Simulation summary

Q: What does r2SCAN meta-GGA give for MoGeO4 (P-42_1m, tetragonal)?
A: The volume per atom is 10.4 Å3/atom.

Q: What does DFT-LDA give for SrLiAs (P6_3/mmc, hexagonal)?
A: The volume per atom is 22.3 Å3/atom.
As measured, SrLiAs (Pnma) has a volume of 23.13 Å³/atom (295 K, diffraction).

Q: What does DFT-LDA give for CaBi2NbO6 (R3, rhombohedral)?
A: The volume per atom is 13.8 Å3/atom.

Task: estimate the DFT (PBEsol) result for Pd9AuSn2 (P4/mmm, tetragonal).
Answer: volume per atom 15.5 Å3/atom

Q: What does DFT (PBEsol) give for Ag4Sn (R-3m, rhombohedral)?
A: The volume per atom is 18.4 Å3/atom.

Task: estimate the DFT (PBEsol) result for BaNa2GeSSe3 (P1, triclinic) (remark: doubtful: it relaxed to a cell whose proportions differ from the given one's by over 8%).
Answer: volume per atom 25.8 Å3/atom

Q: What does r2SCAN+rVV10 give for Ga3SbAs2 (I-4m2, tetragonal)?
A: The volume per atom is 24.5 Å3/atom.

Task: estimate the r2SCAN meta-GGA result for Co2InAg3Cu4 (Amm2, orthorhombic).
Answer: volume per atom 14.2 Å3/atom